First-principles data

With r2SCAN meta-GGA, we obtain for Ni4Pt4Si8H [Cm] (no spin) a cell volume per atom of 12.9 Å³ per atom. With r2SCAN meta-GGA, we obtain for Al1 F3 [P$\bar{1}$] a cell volume per atom of 10.9 Å³ per atom. As measured, Al1 F3 (R-3c) has a volume of 10.92 Å³/atom (diffraction). Calculations on Ag1 O6 Ta2 [Pbcn] with r2SCAN meta-GGA yield a cell volume per atom of 12.4 Å³ per atom. Calculations on Be4 S5 Zn1 [P2$_1$] with r2SCAN meta-GGA yield a cell volume per atom of 15.4 Å³ per atom. Calculations on Al1 Co3 Mn2 [Cmmm] with r2SCAN meta-GGA yield a cell volume per atom of 11.4 Å³ per atom. With r2SCAN+U, we obtain for Mg2 Ni2 O9 Ta2 [P$\bar{3}$c1] a cell volume per atom of 10.7 Å³ per atom. Calculations on Au3 Ba1 La1 Zn1 [P2$_1$/m] with r2SCAN meta-GGA yield a cell volume per atom of 26.0 Å³ per atom. Calculations on Cd2 In2 Te5 [C2] with r2SCAN+rVV10 yield a cell volume per atom of 35.0 Å³ per atom.